{"compound": "ordered W0.875Mo0.125", "space_group": "#115", "method": "r²SCAN", "average volume per atom [Å^3/atom]": 16.2}
{"compound": "SnSiGe", "space_group": "Cm", "system": "+1.6% biaxial strain in the (100) plane", "method": "PBE", "average volume per atom [Å^3/atom]": 27.0}
{"compound": "ordered In0.375Ga0.625Sb", "space_group": "#156", "method": "PET-MAD-S 1.6 (machine-learned potential)", "average volume per atom [Å^3/atom]": 31.2}
{"compound": "orthorhombic tridymite (silicon dioxide)", "space_group": "#20", "system": "uniaxially strained by -2% along [001]", "measured": "unstrained SiO2 (C2221): volume = 15.08 Å³/atom (diffraction)", "method": "Tersoff (force field)", "average volume per atom [Å^3/atom]": 15.5}
{"compound": "Ca2Mn7F18", "space_group": "#2", "method": "PBE+U", "average volume per atom [Å^3/atom]": 14.2}
{"compound": "Fe9PtSn2", "space_group": "Cmmm", "method": "PBEsol", "average volume per atom [Å^3/atom]": 12.9}
{"compound": "orthorhombic indium(II) sulfide", "measured": "volume = 23.29 Å³/atom (diffraction)", "method": "PBE", "average volume per atom [Å^3/atom]": 25.0}
{"compound": "Sn2ZrTiO6", "space_group": "P4mm", "system": "at 2 GPa", "method": "PBE", "average volume per atom [Å^3/atom]": 13.8}
{"compound": "RuCoSi4", "space_group": "#123", "system": "16 GPa", "method": "PBE", "average volume per atom [Å^3/atom]": 12.9}
{"compound": "ordered Zr0.25Ti0.75O2", "space_group": "#115", "system": "uniaxially strained by +3% along [001]", "method": "rigid-ion Morse (force field)", "average volume per atom [Å^3/atom]": 12.4}
{"compound": "CdHgSTe", "space_group": "P3m1", "method": "PBEsol", "average volume per atom [Å^3/atom]": 29.7}
{"compound": "CoPd2NiGe4", "space_group": "#6", "system": "uniaxially strained by -1.5% along [001]", "method": "LDA", "average volume per atom [Å^3/atom]": 14.0}